Computed values

rhombohedral Mg2TiGeO6 in R3, uniaxial strain ε = +0.5% along [0001]; DFT-LDA; hole mass (harmonic mean over directions): 1.524 m_e; energy relative to the unstrained cell: 0.132 meV/atom; uniaxial stress, positive in tension: 1.251 GPa
rhombohedral Li7TaO6 in R3; rev-vdW-DF2; hole mass (harmonic mean over directions): 1.182 m_e
hexagonal WMo3Te8 in P-6m2, +3% [0001] uniaxial strain, lateral dimensions fixed; rev-vdW-DF2; hole mass (harmonic mean over directions): 0.655 m_e; energy relative to the unstrained cell: 2.501 meV/atom; uniaxial stress, positive in tension: 1.052 GPa
orthorhombic germanium(II) sulfide in Pnma, (100) in-plane biaxial strain of +2.4%; DFT-LDA; hole mass (harmonic mean over directions): 0.402 m_e; energy relative to the unstrained cell: 7.165 meV/atom; mean in-plane stress, positive in tension: 2.586 GPa [experimental value: unstrained GeS (orthorhombic layered, Pnma): hole mass = 1.59 m_e (along b, 77 K, ARPES)]